Simulation summary

LiSr3IrO6 (space group R-3c) / PBEsol / magnetic moment 0.18 μB/atom
zinc-blende GaN, uniaxial strain ε = +1.6% along [001] / PBE / computed smallest direct gap 1.475 eV [observed: unstrained GaN (zincblende, F-43m): band gap 3.3 eV (direct)]
SbCoO3 (space group Pnma) / r2SCAN / magnetic moment 0.00 μB/atom
InGaO3 (space group R3c), uniaxial strain ε = +1.6% along [11-20] / r2SCAN / lowest optical phonon at the zone centre (negative if imaginary) 137.3 cm⁻¹
BiScO3 (space group P4mm), using the BiFeO3 cell parameters / rev-vdW-DF2 / computed smallest direct gap 2.494 eV
NdFeO3 (space group Pm-3m), at a pressure of 20 GPa / PBE (remark: not the ground state; doubtful) / computed band gap 0.00 eV [observed: NdFeO3 (orthorhombic, Pnma) at ambient pressure: optical gap 2.06 eV]
RuNi2Al (space group Fm-3m), on the lattice of MnNi2Al / r2SCAN / magnetic moment 0.51 μB/atom
Au2Ag2SnSb (space group Pmm2) / r2SCAN / volume 22.8 Å³/atom
InGa2AlO6 (space group Cm), +3% [010] uniaxial strain, lateral dimensions fixed / r2SCAN (remark: doubtful) / hole mass (harmonic mean over directions) 3.168 m_e
MgAl (space group R-3m), on the lattice of InAl / PBEsol (remark: doubtful: the k-mesh, or the interpolation on it, may be too coarse) / density of states within about 0.2 eV of the Fermi level 0.426 states/eV per atom / mean Fermi velocity 11.74 10⁵ m/s
CoNi4Si10 (space group R-3m), +2% [0001] uniaxial strain, lateral dimensions fixed / PBEsol / density of states within about 0.4 eV of the Fermi level 0.242 states/eV per atom / energy relative to the unstrained cell 4.503 meV/atom / uniaxial stress, positive in tension 5.420 GPa
Bi2WO6 (space group Aea2), uniaxial strain ε = -1.6% along [001] / PBEsol / volume 13.6 Å³/atom [observed: unstrained Bi2WO6 (Pca21): volume 13.55 Å³/atom (diffraction)]
NbW3Se8, freestanding sheet / PBEsol / work function 5.32 eV
ReSTe (space group F-43m) / PBE / volume 22.0 Å³/atom [observed: volume 21.11 Å³/atom (296 K, diffraction)]
ordered ZnS0.5Te0.5 (space group P3m1) / Stillinger-Weber (force field) / lowest optical phonon at the zone centre (negative if imaginary) 84.84 cm⁻¹
ZnSiN2 (space group P3m1), uniaxial strain ε = -0.8% along [1-100] / PBEsol / lowest optical phonon at the zone centre (negative if imaginary) 161.1 cm⁻¹